In₅PAs₄ (I4̄m2) | PET-MAD-S 1.6 (machine-learned potential) | lowest optical phonon at the zone centre (negative if imaginary): 43.15 cm⁻¹
NiFe₇B₄ (Cmm2) | PET-OMat-S (machine-learned potential) | lowest optical phonon at the zone centre (negative if imaginary): 94.15 cm⁻¹
orthorhombic tridymite (silicon(IV) oxide) (C222₁), +1.5% biaxial strain in the (001) plane | DFT (PBEsol) | lowest optical phonon at the zone centre (negative if imaginary): 39.91 cm⁻¹ | mean electronic relative permittivity: 2.181 | long-wavelength refractive index (mean over directions): 1.477; vs measured: unstrained SiO2 (phase not stated): electronic permittivity = 2.3 (from n squared); unstrained SiO2 (quartz, P3121): refractive index = 1.544 (at 589 nm, birefringent)
wurtzite lithium chloride | DFT (PBEsol) | lowest optical phonon at the zone centre (negative if imaginary): 72.38 cm⁻¹ | mean electronic relative permittivity: 2.540 | long-wavelength refractive index (mean over directions): 1.594 | birefringence (extraordinary less ordinary index): 0.009; vs measured: LiCl (Fm-3m): refractive index = 1.662 (at 589.3 nm, immersion method); LiCl (phase not stated): electronic permittivity = 2.68 (squared refractive index extrapolated from visible to infinite wavelength)